Computed values

Formula & Symmetry & observed & Theory & Volume [Å3/atom] \\
\hline
Rb2SeCl6 & Fm-3m & volume 27.59 Å³/atom (diffraction) & PET-MAD-S 1.6 (machine-learned potential) & 28 \\